Au3InGa7 (R-3c) | DFT (r2SCAN) | formation energy from the elements: -0.11 eV/atom
cobalt indium germanide Co₃InGe₂ (P6/mmm) | DFT (r2SCAN) | volume-normalised absorption cross-section of a small spherical particle in water over 400–700 nm: 16 μm²/μm³ | volume-normalised absorption cross-section of a small spherical particle in water over 700–1350 nm: 4.8 μm²/μm³
yttrium indium bromide YInBr₄ (C2/m) | r2SCAN+rVV10 shifted to the HSE06 gap | long-wavelength refractive index: 2.02 | optical permittivity ε_opt: 4.09 | refractive index at a wavelength of 589 nm: 2.11 | double refraction at long wavelengths: 0.157 | birefringence Δn at 589 nm: 0.199 | Abbe number: 15
barium rhodium gold antimonide BaRhAuSb₂ (P4/nmm) | r2SCAN+rVV10 | hyperbolic bandwidth: 0.00 eV | average interband ε₂ between 800 and 2500 nm: 22
CdC₁₀N₂H₈Br₂ (Cmmm) | r2SCAN+rVV10 | density: 2.53 g/cc
Zr-In-Ga compound Zr₅InGa₂ (I4/mcm) | DFT (r2SCAN) | net magnetization: 0.44 μB/atom
barium aluminum germanide Ba₅Al₅Ge (P6̄m2) | DFT (r2SCAN) | barium 5d density of states at the Fermi energy per eV per barium atom: 0.25 | aluminum 3p density of states at the Fermi energy per eV per aluminum atom: 0.28 | germanium 4s density of states at the Fermi energy per eV per germanium atom: 0.003 | germanium 4p density of states at the Fermi energy per eV per germanium atom: 0.40
MoSbO₅ (P2₁/c) | r2SCAN+U | C44: 51.4 GPa | C55: 84.8 GPa | C66: 85.6 GPa | C15: -0.9 GPa | C25: 22.0 GPa | C35: -34.0 GPa
Ni-Ga compound NiGa (P6/mmm) | DFT (r2SCAN) | mean atomic volume: 13.9 Å³/atom; vs expt.: NiGa (Pm-3m): volume = 12.09 Å³/atom (diffraction)
Sc8IrAu2 (C2/m) | DFT (r2SCAN) (remark: metallic, and in good metals electrons carry most of the heat) | K/G: 2.05 | P-wave velocity VP: 4.66 km s⁻¹ | speed of sound (transverse waves): 2.53 km s⁻¹ | average sound velocity: 2.83 km s⁻¹ | θ_Debye: 304 K | lower limit of lattice thermal conductivity: 0.71 W m⁻¹ K⁻¹
Tl₂CeSb₂S₆ (C2/m) | hybrid DFT (HSE06) | calculated Eg^dir: 1.61 eV | bandgap calculated with spin–orbit coupling (SOC): 1.40 eV | calculated spin-orbit-corrected direct band-gap energy: 1.46 eV
neodymium nickel arsenide NdNi₂As₂ (I4/mmm) | DFT (r2SCAN) | unscreened free-electron (Drude) plasma energy: 4.43 eV | lowest of the three principal unscreened plasma energies: 4.16 eV | lowest plasmon energy: 17.19 eV | LSPR quality factor −ε′/ε″ (λ = 633 nm): 0.19 | solar absorptance αs (opaque): 45 % | visible transmittance T_vis at a film thickness of 10 nm: 35 %
BiCuS (Pnma) | DFT (r2SCAN) | average Bi Bader charge: 0.39 e | average Cu Bader charge: 0.46 e | average S Bader charge: -0.85 e
rubidium silver cobalt bromide RbAgCoBr₅ (C2/c) | r2SCAN+U+rVV10 | hole effective mass along the c axis: 0.48 m₀ | effective hole mass mh along the reciprocal axis a*: 33 m₀
La-Co-Ir-In compound La₆CoIrIn₂ (I4/mmm) | DFT (r2SCAN) | formation energy from the elements: -0.42 eV/atom
barium lanthanum molybdenum oxide Ba₂LaMoO₆ (C2/m) | r2SCAN+U | effective mass of holes in a direction inclined at 9° to [101̄]: 4.3 m₀ | b-axis hole mass mh,b: 4.5 m₀ | effective mass of holes in a direction inclined at 26° to [101]: 16 m₀
Hf6CO (P-31c) | DFT (r2SCAN) | formation energy from the elements: -0.99 eV/atom
CaS₂O₆ (R3) | r2SCAN+rVV10 | average Ca Bader charge: 1.69 e | average S Bader charge: 3.30 e | average O Bader charge: -1.38 e
C₆H₆N₄O₄ (P1̄) | r2SCAN+rVV10 | E above hull: 444 meV atom⁻¹ | cohesive energy of the solid: 4.73 eV/atom | density: 1.88 g/cc
cesium yttrium uranium selenide Cs₂YUSe₄ (P2/m) | r2SCAN+rVV10 | formation energy from the elements: -1.83 eV/atom
YTiO₃F (C2/m) | DFT (r2SCAN) | per-atom electron population of the occupied F(2p) states: 5.6 | occupied F 2p band center relative to the valence band maximum: -3.31 eV
rubidium potassium zirconium fluoride RbK₂ZrF₇ (Cm) | DFT (r2SCAN) | calculated Eg^dir: 7.13 eV
Y3Rh8Cu (R3m) | DFT (r2SCAN) | Re εr at 633 nm wavelength: -11 | imaginary permittivity ε″ at 633 nm: 29
rubidium gallium aluminum bromide RbGaAl₂Br₈ (R3̄) | hybrid DFT (HSE06) | calculated Eg^dir: 4.75 eV | bandgap calculated with spin–orbit coupling (SOC): 4.60 eV
ErTl3 (Pm-3m) | DFT (r2SCAN) | principal EFG component Vzz at the Er site: 0.00 ×10²¹ V/m² | principal EFG component Vzz at the Tl site: 28.9 ×10²¹ V/m² | ηQ(Tl): 0.00
cesium potassium cadmium chloride Cs₂KCd₂Cl₇ (I4/mmm) | r2SCAN+rVV10 shifted to the HSE06 gap | direct absorption edge (α = 1 μm⁻¹): 4.51 eV | calculated E_onset − Eg: 0.63 eV | direct absorption edge (α = 10 μm⁻¹): 6.04 eV | α_direct at λ = 589 nm: 0.00 per μm | ideal solar cell efficiency for a 0.5 μm thick absorber with direct absorption only: 0.0 %
Na₂Nb₂(P₂O₇)₃ (P6₃/m) | DFT (r2SCAN) | formation energy from the elements: -2.51 eV/atom
zinc hexafluorostannate (P3̄1c) | r2SCAN shifted to the HSE06 gap | long-wavelength refractive index: 1.48 | optical permittivity ε_opt: 2.18 | refractive index at a wavelength of 589 nm: 1.49 | double refraction at long wavelengths: 0.007 | birefringence Δn at 589 nm: 0.007 | Abbe number: 80
bismuth zirconium sulfide Bi₂ZrS₅ (Cmcm) | r2SCAN+rVV10 | avg. Bader vol. (Bi): 22.2 Å³ | avg. Bader vol. (Zr): 13.3 Å³ | avg. Bader vol. (S): 31.7 Å³
Cs₅OBrCl₂ (Immm) | DFT (r2SCAN) | r2SCAN-calculated gap in the absence of spin-orbit effects: 1.19 eV
potassium neptunium plutonium selenide K₂NpPuSe₄ (P2/m) | r2SCAN+rVV10 | mean atomic volume: 30.1 Å³/atom
FrOCN (Ima2) | DFT (r2SCAN) | principal EFG component Vzz at the Fr site: -8.91 ×10²¹ V/m² | ηQ(Fr): 0.68 | principal EFG component Vzz at the C site: -2.95 ×10²¹ V/m² | ηQ(C): 0.03 | principal EFG component Vzz at the O site: 11.3 ×10²¹ V/m² | ηQ(O): 0.02